Q: What does DFT (PBE) give for a neutral O interstitial (O_i) in Au-Al-Zn compound Au4Al5Zn3 (space group P-42m, No. 111) (supercell of 24 atoms)?
A: The greatest distance moved by any host atom is 0.915 Å.

Q: What does DFT (r2SCAN) give for the (101) surface of ThCr2Si2-type BaRu2As2 (space group I4/mmm) (11.9 Å film) (remark: doubtful: it includes the strain energy of another functional's geometry)?
A: The surface energy σ is 1.32 J m-2.

Task: estimate the DFT (r2SCAN) result for hafnium zirconium carbide (Hf4ZrC5) (space group C2/m, No. 12).
Answer: cell parameter a 10.92 Å, b-axis lattice constant 3.292 Å and c 8.062 Å

Task: estimate the PET-OMAD-S (machine-learned potential) result for the (11-20) surface of Ag-Cu-Zn compound AgCuZn3 (space group P3m1, No. 156) (8.5 Å thick film).
Answer: surface energy σ 1.05 J m-2

Task: estimate the SevenNet-l3i5+D3(BJ) (machine-learned potential) result for Y3InGa3AlN8 (space group C222, No. 21) (remark: doubtful: the cell and its end members may not have kept one structure).
Answer: mixing enthalpy with respect to C222 Y3In4AlN8 and C222 Y3Ga4AlN8 1.714 meV atom⁻¹

Q: What does rSCAN give for rock-salt AlP?
A: The V/N is 16.0 Å³ per atom.

Q: What does DFT (PBE) give for Hg incorporated on the Al sublattice (Hg_Al) (6-fold site) in indium gallium aluminum oxide (InGaAl2O6) (space group Cm, No. 8) (1 out of 6)?
A: The ΔE_sub is 7.84 eV.

In the lab, SnSSe (alloy, P-3m1) shows a band gap of 1.59 eV (nanostructure, diffuse reflectance).
Task: estimate the PBE0@PBE result for a sheet of Janus SnSSe (space group P3m1) (4 layers).
Answer: theoretical energy band gap 1.77 eV

When the (110) surface of InP (F-43m) is measured, the surface energy is 0.86 J/m² ((110) face, fracture surface energy).
Q: What does DFT (PBE) give for the (110) surface of indium phosphide (InP) (6.3 Å thick film)?
A: The surface energy σ is 0.62 J m-2.

Task: estimate the PET-OMAD-S (machine-learned potential) result for In incorporated on the Si sublattice (In_Si) in Ge3Si (space group P-6m2, No. 187) (1 out of 8).
Answer: ΔE_sub 0.72 eV

Q: What does optB88-vdW give for Sr2VReO6 (space group Fm-3m) (remark: doubtful)?
A: The average DOS within approximately ±0.4 eV of the Fermi level is 0.430 states/eV per atom and the maximum site-projected spin moment is 0.680 μB.

Q: What does DFT (PBE) give for the (111) surface of vacancy-ordered double perovskite Rb2SnBr6 (space group Fm-3m) (18.4 Å film)?
A: The theoretical E_g^dir is 1.452 eV.